Calculations on GeCu2O4 (C2/c) with rev-vdW-DF2 yield a maximum site-projected spin moment of 0.545 μ_B. In experiments on GeCu2O4 (I41/amd), the ordered moment is 0.89 μB (for Cu, roughly, at 2 K, by neutron diffraction, on a powder). With HISS, we obtain for the (100) surface of GdCuOSe (P4/nmm) (5.8 Å film) a calculated E_gap of 1.54 eV. With HSE06, we obtain for the (100) surface of BaCuSeF (P4/nmm) (4.2 Å film) a calculated lowest direct band-gap energy E_dir of 1.999 eV. Experiment gives bulk BaCuSeF (P4/nmm) a band gap of 3.0 eV (optical measurement). Calculations on neutral V_Ge (3-fold site) in Ge2SbSe3 (P-1) (supercell of 36 atoms) with rVV10 yield a N(E) within ~0.4 eV of E_F of 0.361 states/eV per atom. Calculations on Cd substituting for In in LaAgInGa (F-43m) (12.5% Cd) with HSE06 yield a calculated electronic gap between occupied and empty levels of 0.000 eV. With HSE06, we obtain for Si substituting for In in Hf3InN2 (P63/mmc) (1 in 6) a N(E) within ~0.4 eV of E_F of 0.285 states/eV per atom. Calculations on ordered In0.5Al0.5P0.5Sb0.5(11-20) (R3m) (10.5 Å thick layer) with r²SCAN yield an average nearest-neighbor distance of 2.537 Å, a geometric slab thickness excluding atomic radii of 9.964 Å and a shortest interatomic contact of 2.304 Å. Calculations on the (001) surface of K3WS4 (I-43m) (7.6 Å film) with WC yield a vacuum work function of 3.04 eV. Calculations on Al_Sn (5-fold site) in Ba2Ag4InSn3 (C222) (1 out of 9) with HISS yield a N(E) within ~0.4 eV of E_F of 0.425 states/eV per atom. Calculations on Cl_O (5-fold site) in Ba2CuWO6 (I4/mmm) (1 out of 24) with r2SCAN+rVV10 yield a substitution energy E_sub of 1.87 eV. With GGA-PBEsol, we obtain for Zn substituting for Co in V3Co (Pm-3n) (1 in 8) a N(E) within ~0.4 eV of E_F of 1.099 states/eV per atom. Calculations on Ti2V2ZnAlC2 (Imm2) with HSE06 yield a calculated E_gap of 0.00 eV.